{"compound": "HgBeGe2As4", "space_group": "I-42m, #121", "method": "r²SCAN", "volume [Å³ per atom]": 22.3}
{"compound": "potassium calcium bromide (KCaBr3)", "space_group": "Cmcm, #63", "method": "HSE06", "volume [Å³ per atom]": 33.2}
{"compound": "BiTeBr", "space_group": "P21/m", "method": "LDA", "volume [Å³ per atom]": 34.0}
{"compound": "In3LiSc3Si2", "space_group": "P-62m, #189", "method": "HSE06", "volume [Å³ per atom]": 19.3}
{"compound": "Ga2VTa", "space_group": "Amm2, #38", "system": "ε_biax = -0.8% in the (001) plane", "method": "GGA-PBEsol", "volume [Å³ per atom]": 15.0}
{"compound": "Mo2VC", "space_group": "P63/mmc", "method": "r²SCAN+D3(BJ)", "volume [Å³ per atom]": 13.0}
{"compound": "dipotassium disulfide (KS)", "space_group": "Immm, #71", "method": "AM05", "volume [Å³ per atom]": 33.1}
{"compound": "InNa2SbI6", "space_group": "R3, #146", "method": "HSE06", "volume [Å³ per atom]": 42.0}
{"compound": "ZrCaN2", "space_group": "R-3m, #166", "system": "P = 3 GPa", "method": "GGA-PBEsol", "volume [Å³ per atom]": 12.8}
{"compound": "Sn6SiO8", "space_group": "F-43m, #216", "system": "P = 7.5 GPa", "method": "MACE-MPA-0 (machine-learned potential)", "volume [Å³ per atom]": 15.9, "lab value": "Sn6SiO8 (P63mc) at ambient pressure: volume 18.77 Å³/atom (diffraction)"}
{"compound": "CaCuIn2", "space_group": "Cmcm", "system": "at 1 GPa", "method": "HISS", "volume [Å³ per atom]": 22.0, "lab value": "CaCuIn2 (Cmcm) at ambient pressure: volume 22.09 Å³/atom (diffraction)"}
{"compound": "antiperovskite SnSr3O", "system": "-0.8% uniaxial strain parallel to [001]", "method": "AM05", "volume [Å³ per atom]": 26.7}
{"compound": "AlBN2", "space_group": "Pmn21", "method": "PET-OMAD-S (machine-learned potential)", "volume [Å³ per atom]": 8.0}
{"compound": "Al2CuRh", "space_group": "Fm-3m, #225", "method": "HSE06", "volume [Å³ per atom]": 13.2}
{"compound": "RhK2O2F", "space_group": "P-3m1, #164", "method": "GGA-PBEsol", "volume [Å³ per atom]": 13.7}
{"compound": "MgCaSe2", "space_group": "R3m, #160", "method": "r²SCAN", "volume [Å³ per atom]": 23.4}
{"compound": "distrontium silicate (Sr2SiO4)", "space_group": "P21/m, #11", "method": "HSE06", "volume [Å³ per atom]": 14.9}
{"compound": "Pb3CdS3Se", "space_group": "Pmmm, #47", "method": "GGA-PBEsol", "volume [Å³ per atom]": 24.9}
{"compound": "ZnAg2SiO4", "space_group": "Pc, #7", "system": "+0.5% uniaxial strain parallel to [001]", "method": "HSE06", "volume [Å³ per atom]": 13.2, "lab value": "unstrained ZnAg2SiO4 (Pc): volume 12.98 Å³/atom (diffraction)"}
{"compound": "SrCaO4", "space_group": "C2", "method": "WC", "volume [Å³ per atom]": 13.7}
{"compound": "RbP3", "space_group": "I4/mcm", "method": "r²SCAN+D3(BJ)-ATM", "volume [Å³ per atom]": 32.6}
{"compound": "titanium(IV) selenide (TiSe2)", "space_group": "P63mc, #186", "system": "ε_biax = -1.6% in the (0001) plane", "method": "HSE06+D3(BJ)", "volume [Å³ per atom]": 20.1, "lab value": "unstrained TiSe2 (P-3m1): volume 21.80 Å³/atom (diffraction)"}
{"compound": "antiperovskite PbSr3O", "method": "optB88-vdW", "volume [Å³ per atom]": 27.6, "lab value": "volume 27.32 Å³/atom (diffraction)"}
{"compound": "Be2Zn3CdTe6", "space_group": "P1", "method": "HISS", "volume [Å³ per atom]": 27.1}
{"compound": "ZnMgHgS3", "space_group": "Cm, #8", "method": "HSE06", "volume [Å³ per atom]": 22.8}
{"compound": "palmierite-type Ba3P2O8", "method": "SevenNet-0 (machine-learned potential)", "volume [Å³ per atom]": 15.4, "lab value": "volume 14.64 Å³/atom (diffraction)"}
{"compound": "InAlCd4Sr2Si2", "space_group": "C2, #5", "method": "OFR2", "volume [Å³ per atom]": 23.3}
{"compound": "Al4NAs3", "space_group": "Amm2, #38", "method": "LDA", "volume [Å³ per atom]": 18.7}
{"compound": "Ru4NbTi3", "space_group": "Pmmm, #47", "method": "PET-MAD-S 1.6 (machine-learned potential)", "volume [Å³ per atom]": 15.0}
{"compound": "Al2CoFe", "space_group": "Fm-3m, #225", "system": "P = 15 GPa", "method": "EAM (force field)", "volume [Å³ per atom]": 12.1}
{"compound": "Bi2Pd4Zr3As2", "space_group": "I-42m, #121", "method": "HSE06", "volume [Å³ per atom]": 22.0}
{"compound": "AlSc2YN4", "space_group": "R-3m, #166", "system": "ε_biax = -1.6% in the (10-10) plane", "method": "HSE06", "volume [Å³ per atom]": 11.1}